rSCAN gives CdAl2SiO6 (P-3m1) a theoretical band gap of 0.93 eV.
r²SCAN predicts that PrN (Fm-3m) (-0.5% biaxial strain in the (001) plane) has a theoretical band gap of 0.00 eV. As measured, unstrained PrN (Fm-3m) has a smallest direct gap of 1.03 eV (optical absorption edge).